Calculations on GeS2 [P42/nmc] (at 3 GPa) with HSE06+D3 yield a volume of 21 Å³ per atom. When GeS2 (I-42d) at ambient pressure is measured, the volume is 22.88 Å³/atom (diffraction).
With r2SCAN+D3(BJ), we obtain for C2H10N2OSe3W [No. 14] (on the lattice of C2H10N2OS3W) a calculated band gap of 2.2 eV.
With SOGGA11, we obtain for MnFe3In4 [No. 123] a volume of 18 Å³ per atom.
Calculations on Ti4CoNiAl5 [No. 6] with TM yield a calculated band gap of 0.0 eV.
Calculations on ZrSiSe4 [No. 141] with r2SCAN yield a hole mass (harmonic mean over directions) of 0.862 m_e, a shear modulus (Hill average) of 34.39 GPa, a Young's modulus (Hill average) of 88.90 GPa, an elastic constant C11 of 115.1 GPa and an elastic constant C12 of 25.92 GPa.
Calculations on Ag9Cu3Sn4 [No. 6] with SevenNet-0 (machine-learned potential) (remark: without LO-TO splitting) yield a highest zone-center phonon of 155 cm⁻¹.
Calculations on Y4Co2InGa3 [Cm] with r2SCAN (remark: doubtful) yield a lattice constant a of 10.85 Å, a lattice constant b of 3.987 Å, a lattice constant c of 10.69 Å and a longest distance from Co to its first shell of neighbours of 3.087 Å.
Calculations on Cd2HgZnS4 [No. 6] (-3% biaxial strain in the (001) plane) with Stillinger-Weber (force field) yield a volume of 23 Å³ per atom.
With r2SCAN+D3(BJ), we obtain for FeTeCl7 [P1] (remark: doubtful) an electron effective mass of 7.47 electron masses.
With PBEsol, we obtain for chalcopyrite zinc tin arsenide a volume of 25 Å³ per atom. In experiments on ZnSnAs2 (I-42d), the volume is 25.04 Å³/atom (diffraction).
Calculations on ScTi2Cr3 [No. 123] with SevenNet-l3i5 (machine-learned potential) (remark: not the ground state) yield a formation energy of 0.1 eV per atom.
Calculations on Ca2PtCuAl4 [No. 38] with PBEsol yield a density of states within about 0.2 eV of the Fermi level of 0.397 states/eV per atom, a shear modulus (Hill average) of 43.79 GPa, a Young's modulus (Hill average) of 107.4 GPa, a Poisson's ratio (Hill average) of 0.227, a longitudinal speed of sound in a polycrystal of 5.034 km/s and a transverse speed of sound in a polycrystal of 2.993 km/s.
With r2SCAN+D3(BJ), we obtain for C6H8Cl6Cu2N4 [No. 2] (-0.8% biaxial strain in the (001) plane) (remark: not the ground state) a largest spin moment on one atom of 0.579 μB, an energy relative to the unstrained cell of 0.217 meV/atom and a mean in-plane stress, positive in tension of -0.344 GPa.
With MGGAC, we obtain for C3H9ClSi [No. 11] (+3.6% shear strain between [001] and [010]) a calculated band gap of 7.1 eV.
Calculations on Si3CSe8 [No. 5] with r2SCAN yield an electron effective mass of 0.92 electron masses.
Calculations on Pb6S2SeTe3 [No. 47] (-1.5% biaxial strain in the (001) plane) with HSE06 yield a calculated band gap of 0.2 eV.
With PBEsol, we obtain for Ag2NiAl3 [No. 156] a volume of 15 Å³ per atom.
With LDA, we obtain for Mo2O2ICl7 [No. 1] (at 2 GPa) (remark: doubtful) a hole mass (harmonic mean over directions) of 2.267 m_e.
With vdW-DF-cx, we obtain for LaCoGe [No. 129] (spins alternating (110) planes) a density of states within about 0.4 eV of the Fermi level of 0.820 states/eV per atom and a largest spin moment on one atom of 0.358 μB.
With HSE06, we obtain for CaTiSiGeO7 [No. 1] a calculated band gap of 5.0 eV.
With PET-OMat-S (machine-learned potential), we obtain for La3Ni2S6 [No. 139] a volume of 22 Å³ per atom.
With DD-PBE0, we obtain for Li2Ti7Nb6O30 [No. 143] (-3% uniaxial strain along [1-100]) a calculated smallest direct gap of 4.162 eV.
With PBEsol, we obtain for ZrNi4Au4 [No. 139] a formation energy of -0.1 eV per atom.
With r2SCAN, we obtain for Zn4Sn4PNAs6 [P1] a volume of 23 Å³ per atom.
Calculations on AuSi4Sb2 [No. 12] (+2% biaxial strain in the (001) plane, other dimensions held) with r2SCAN+SOC yield a density of states within about 0.2 eV of the Fermi level of 0.333 states/eV per atom.
With PET-OMat-S (machine-learned potential), we obtain for CaCuZnGe2 [No. 119] a shear modulus (Hill average) of 37.80 GPa, a Young's modulus (Hill average) of 95.82 GPa, an elastic constant C11 of 126.1 GPa, an elastic constant C12 of 27.67 GPa, an elastic constant C13 of 42.56 GPa and an elastic constant C33 of 144.9 GPa.
Calculations on SnPt2SSe5 [No. 156] with vdW-DF-cx (remark: doubtful: it includes the strain energy of another functional's geometry) yield a formation energy of -0.4 eV per atom.
Calculations on TiV2Mo [No. 225] with HSE06 yield a density of states within about 0.2 eV of the Fermi level of 1.401 states/eV per atom, a mean Fermi velocity of 4.406 10⁵ m/s, an elastic constant C11 of 268.7 GPa, an elastic constant C12 of 163.0 GPa and an elastic constant C44 of -13.45 GPa.
With rVV10, we obtain for C5H3ClN2O2 [No. 1] (at 4 GPa) a volume of 10 Å³ per atom. Measurements on C5H3ClN2O2 (P1) at ambient pressure find a volume of 11.50 Å³/atom (100 K, diffraction).
Calculations on Sn3GaN [Cmcm] with HSE12s yield a density of states within about 0.2 eV of the Fermi level of 0.349 states/eV per atom.
With HSE06, we obtain for Mg3CdPbSeTe4 [No. 8] a calculated smallest direct gap of 2.432 eV.
With LDA, we obtain for TaNb3AsP3 [No. 8] (-4.5% biaxial strain in the (001) plane) a density of states within about 0.2 eV of the Fermi level of 0.140 states/eV per atom.